compound  symmetry  case  measured  theory  atomic volume [Å3/atom]
gadolinium bismuthide  No. 225  -  -  PBEsol  31.2
intermetallic LuPdIn  No. 189  -2% (0001) biaxial strain  -  PBEsol  20.1
Ba3SnS5  I4/mcm  +1% biaxial strain in the (001) plane  -  PBEsol  28.2
C11b TaNi2  -  under an applied pressure of 9 GPa  TaNi2 (I4/mmm) at ambient pressure: volume = 13.11 Å³/atom (diffraction)  PBEsol  12.3